* tetragonal Zr₄GaSb (space group P4/mcc), neutral Ga vacancy, 24-atom cell, from the pure elements: DFT-r2SCAN defect formation enthalpy ΔH_f 3.16 eV
* orthorhombic Fe₂P (space group Pnma): PET-OMat-S (machine-learned potential) cell volume per atom 11.0 Å³ per atom; vs lab value: Fe2P (P-62m): volume 11.46 Å³/atom (295 K, diffraction)
* (010) orthorhombic HfTiSi₂O₈ surface (space group Immm), 9.4 Å film: DFT-HSE06 average nearest-neighbor distance 1.783 angstrom, film thickness t from the outermost nuclear positions 8.828 angstrom, shortest interatomic distance 1.670 angstrom
* PtPd3Ga4 (space group R3): DFT-r2SCAN cell parameter a 6.956 angstrom, cell length c 8.462 angstrom
* monoclinic In₂Ga₂AlN₅ (space group Cm), C substitutional on N (next to 2 Ga and 2 In), 1 in 25: DFT-r2SCAN net spin magnetic moment per cell 1 μ_B, largest local spin magnetic moment μ_spin 0.390 μ_B
* AlB2-type MnB₂, vanadium substitutional on Mn, 1 in 8: DFT-r2SCAN ΔE_sub -0.80 eV
* (110) tetragonal TaNb₃Ru₄ surface (space group P4/mmm), 6.4 Å film: DFT-HSE06 (remark: doubtful: it includes the strain energy of another functional's geometry) surface energy γ 2.56 J m-2
* Sr2Au5Al5 (space group Pmmm), In substituting for Al (next to 3 Al and 5 Au), 1 in 10: TPSS (remark: doubtful: it includes the strain energy of another functional's geometry) ΔE_sub 0.39 eV
* trigonal Co₃Ni₅Cu₂ (space group P3m1): OFR2 DOS within ~0.4 eV of E_F 1.051 states/eV per atom, spin polarization around the Fermi energy -68.59 %, largest local spin magnetic moment μ_spin 1.811 μ_B
* (001) cubic Ti₄GaS₈ surface (space group F-43m), 14.8 Å film: DFT-r2SCAN surface energy γ 0.34 J m-2
* Tl2Se3 (space group C2/c), (010) surface, 12.6 Å film: DFT-HSE06 calculated E_g (direct) 1.454 eV
* (010) monoclinic YBiO₄ surface (space group C2/c), 16.6 Å film: DFT-PBEsol conduction band minimum below the vacuum level 6.27 eV
* orthorhombic Ca₅AuSi₂ (space group Fmmm): DFT-r2SCAN DOS within ~0.4 eV of E_F 0.538 states/eV per atom
* Mn6CN2 (space group P-31m), S substituting for N, 1 in 6: SOGGA (remark: doubtful: it includes the strain energy of another functional's geometry) ΔE_sub 2.12 eV
* RbCo2Se2 (space group I4/mmm), (101) surface, 3.7 Å film: DFT-r2SCAN net spin moment 0.86 Bohr magnetons per atom
* tetragonal Ti₂NbRh₃ (space group P4/mmm), neutral Rh antisite on the Ti site, 24-atom cell: r2SCAN+SOC DOS within ~0.4 eV of E_F 0.760 states/eV per atom
* hexagonal Sc₆FeSe₂ (space group P-62m): DFT-PBEsol DOS within ~0.2 eV of E_F 1.050 states/eV per atom, shear modulus (VRH average) 39.03 GPa, Young's modulus (Voigt–Reuss–Hill average) 101.4 GPa, elastic modulus C11 125.1 GPa, elastic modulus C12 81.26 GPa, elastic modulus C13 53.39 GPa
* SrAu3Si2 (space group P-1), Ga substituting for Si (6-fold site), 1 in 8: DFT-HSE06 ΔE_sub -0.48 eV
* LaTl2BiSe4 (space group P2/m): DFT-r2SCAN average bond length from Tl to its 6 closest atoms 3.330 angstrom
* Co3Se4 (space group I41/amd), Sb substituting for Se, 1 in 16: DFT-HSE06 (remark: doubtful: the cells may be in different spin or electronic states, so their differences needn't come from the stated change) DOS within ~0.4 eV of E_F 0.423 states/eV per atom
* orthorhombic In₃NAsSb (space group Imm2), Al substitutional on In (site 1 of 3), 1 in 15: r2SCAN+SOC DOS within ~0.4 eV of E_F 0.164 states/eV per atom
* tetragonal NbPd₁₄Au (space group P4/mmm), neutral Nb antisite on the Pd site (site 2 of 5), 32-atom cell, from the pure elements: DFT-PBEsol defect formation enthalpy ΔH_f -1.49 eV
* rhombohedral Pb₂CdSnTe₄ (space group R3m), neutral Pb vacancy (site 1 of 2), 32-atom cell, from the pure elements: vdW-DF3-opt1 (remark: doubtful: it includes the strain energy of another functional's geometry) defect formation enthalpy ΔH_f 1.68 eV
* SrRh2SiAs (space group I4mm), (100) surface, 4.1 Å film: DFT-r2SCAN work function Φ 3.93 eV